Calculated properties

Crystal & Symmetry & System & measured & Method & Remark & Result \\
\hline
AgCrSSe & R3m & on the lattice of NaCrSSe & - & mBJ & - & magnetic moment per atom 0.8 μB per atom \\
TiNb & Cmmm & - & - & GGA-PBEsol & - & electronic DOS in a window of about ±0.4 eV centered on the Fermi energy 1.618 states/eV per atom \\
LaBrCl2 & Pm & - & - & GGA-PBEsol & - & volume per atom 27 Å3/atom \\
MgMn3Se4 & P-4m2 & - & - & GGA-PBE & - & magnetic moment per atom 0.0 μB per atom \\
aluminium antimonide & P63/mmc & - & AlSb (F-43m): volume 28.86 Å³/atom (diffraction) & PBE+D4 & - & volume per atom 23 Å3/atom \\
Cu3NbTe2S2 & Cmm2 & - & - & r2SCAN meta-GGA & - & average electron effective mass 0.97 m_0 \\
ZnInAl & P4mm & - & - & DFT-LDA & doubtful & average vF 9.820 10⁵ m/s \\
Ta2NbCN2 & Cm & Cm order with 67% unlike pairs & - & PET-OMat-S (machine-learned potential) & - & bulk modulus B0 285 GPa \\